DFT results

| compound | symmetry | case | method | remark | result | experiment |
|---|---|---|---|---|---|---|
| (100) ordered CdSe0.5Te0.5 surface | Pmn21, no. 31 | thickness t = 6.7 Å | SevenNet-0 (machine-learned potential) | - | surface energy σ 0.21 J/m2 | - |
| La4Pd2Sn5 | C2/m | (110) surface, 4.3 Å film | r2SCAN+SOC | - | electronic density of states near the Fermi level (within about 0.2 eV) 0.812 states/eV per atom | - |
| CoNiCu | P4/nmm, no. 129 | - | PBEsol | - | lattice constant a 2.472 Å; unit-cell parameter c 10.48 Å; volumetric mass density 9.400 g/cm3; nearest-neighbor distance averaged over all atoms 2.444 Å; shortest interatomic distance 2.429 Å | - |
| ZrTiPd2Cu2Al2 | P-4m2 | neutral Cu-on-Ti antisite, 32-atom cell | HSE03 | - | electronic density of states near the Fermi level (within about 0.4 eV) 0.388 states/eV per atom | - |
| Pb6CdTe7 | I4/mmm, no. 139 | neutral Cd antisite on the Pb site (CdPb) (site 1 of 3), pure-element reservoirs, 28-atom supercell | mBEEF | doubtful: it includes the strain energy of another functional's geometry | defect formation enthalpy ΔH_f 0.19 eV | - |
| ordered Ga1.5Al0.5NP | Amm2, no. 38 | B on the Al site (BAl), substitution level 1/4 | HSE06 | doubtful: it includes the strain energy of another functional's geometry | substitutional energy 2.45 eV | - |
| (010) LiMgInO3 surface | Imm2, no. 44 | thickness t = 10.7 Å | HSE06 | - | calculated electronic band gap 3.78 eV | - |
| Ni2CuAl5 | R3m | - | PBEsol | - | V/N 13.6 Å3/atom | - |
| ZrAu | P4/nmm | (101) surface, 12.2 Å film | MS-PBEl | - | electronic density of states near the Fermi level (within about 0.2 eV) 0.724 states/eV per atom | - |
| ordered TaWS3.5Te0.5 | P1, no. 1 | Sc on the Ta site (ScTa) (4-fold site), substitution level 1/4 | LDA | doubtful: it includes the strain energy of another functional's geometry | substitutional energy -0.20 eV | - |
| Cu2HfS2Se | C2/m, no. 12 | - | HSE06 | - | lattice constant a 18.78 Å; b-axis length 3.799 Å; unit-cell parameter c 6.877 Å; volumetric mass density 6.119 g/cm3; nearest-neighbor distance averaged over all atoms 2.340 Å; conventional unit cell angle β 96.91 ° | - |
| L10 PtMn | - | - | HISS | doubtful: the run may have ended in a false, metastable or unconverged electronic or spin state | electronic density of states near the Fermi level (within about 0.4 eV) 0.258 states/eV per atom; highest spin moment of any atom 4.363 μB | ordered moment 4.3 μB (for Mn, neutron diffraction) |
| Ca3Ag2Ge4 | C2/m, no. 12 | Sb on the Ge site (SbGe) (3-fold site), substitution level 1/12 | HISS | - | electronic density of states near the Fermi level (within about 0.4 eV) 0.266 states/eV per atom | - |
| Cd2OS | P3m1, no. 156 | N on the O site (NO), 11.1% N-doped | HSE06 | - | calculated widest band gap in the vicinity of the Fermi level 0.640 eV; calculated ε(lowest unoccupied) − ε(highest occupied) 0.000 eV | - |
| matlockite-type BaFI | P4/nmm, no. 129 | - | HSE06 | - | calculated direct band gap 4.910 eV | - |
| ScVCr2O6 | R3 | neutral Sc-on-Cr antisite (site 2 of 2), 40-atom cell | HSE06 | - | calculated widest band gap in the vicinity of the Fermi level 2.863 eV; calculated ε(lowest unoccupied) − ε(highest occupied) 2.863 eV; net spin magnetization integrated over the cell 13 μB; highest spin moment of any atom 2.588 μB | - |
| AuCu | I41/amd, no. 141 | - | HSEsol+SOC | - | electronic density of states near the Fermi level (within about 0.2 eV) 0.236 states/eV per atom; mean Fermi speed 12.99 10⁵ m/s | - |
| (100) Zr4PtCu surface | I422, no. 97 | thickness t = 10.0 Å | r2SCAN+SOC | - | E_vac − E_F 3.23 eV | - |
| Ba2CaTeO6 | - | (110) film, about 12 Å thick, with Se for the outermost O | HSE06 | - | electron affinity χ 3.77 eV | - |
| (100) AuCu2Zn surface | I-4m2, no. 119 | thickness t = 5.6 Å | r2SCAN | - | electronic density of states near the Fermi level (within about 0.2 eV) 0.306 states/eV per atom | - |
| (110) KBaHgSb surface | F-43m, no. 216 | thickness t = 11.6 Å | PBEsol | - | valence band maximum below the vacuum level 2.92 eV | - |
| (100) Mg2ZrRh surface | I4/mmm, no. 139 | thickness t = 4.3 Å | HSE06 | - | electronic density of states near the Fermi level (within about 0.2 eV) 0.613 states/eV per atom | - |
| PdAgO3 | Cmmm, no. 65 | C on the O site (CO) (3-fold site), substitution level 1/18 | PBEsol | - | substitutional energy 3.56 eV | - |
| wolframite-type ScTaO4 | - | Gd on the Sc site (GdSc), substitution level 1/4 | HLE17 | - | net spin magnetization integrated over the cell 7 μB; highest spin moment of any atom 6.656 μB | - |
| SrCu4Sn | F-43m, no. 216 | Mn on the Cu site (MnCu), substitution level 1/16 | MACE-MPA-0 (machine-learned potential) | - | substitutional energy 0.61 eV | - |
| Sc5Co4Ga | P4/mmm, no. 123 | - | PBEsol+DMFT | - | maximum PM-phase persistent d-shell moment 0.307 μB; highest instantaneous on-site magnetic moment of the d electrons 1.451 μB; quasiparticle mass enhancement 1.558 | - |
| MgSnP | P4/nmm | - | LDA | - | calculated electronic band gap 0.00 eV | - |
| U2AsN2 | P-3m1, no. 164 | - | mBEEF | - | electronic density of states near the Fermi level (within about 0.4 eV) 1.433 states/eV per atom; near-E_F spin polarization 93.90 %; highest spin moment of any atom 1.563 μB | ordered moment 1.6 μB (for U, 4 K, neutron diffraction) |
| SrBi2S4 | Cmcm, no. 63 | - | TM | - | calculated widest band gap in the vicinity of the Fermi level 1.088 eV; calculated ε(lowest unoccupied) − ε(highest occupied) 1.088 eV | - |
| (11-20) RuTlF6 surface | R-3m, no. 166 | thickness t = 7.7 Å | HSE06 | - | nearest-neighbor distance averaged over all atoms 1.985 Å; distance between the top and bottom atomic planes of the slab 6.644 Å; shortest interatomic distance 1.832 Å | - |
| (100) B2NP surface | P-4m2, no. 115 | thickness t = 10.1 Å | BEEF-vdW | doubtful: the gap is so narrow that the bands may be crossed or inverted | calculated electronic band gap 0.11 eV | - |
| ordered W0.75Mo0.25S1.5Te0.5 | P3m1, no. 156 | neutral Te vacancy defect (VTe) (next to 3 W), pure-element reservoirs, 36-atom supercell | MACE-MPA-0+D3(BJ) (machine-learned potential) | - | defect formation enthalpy ΔH_f 1.04 eV | - |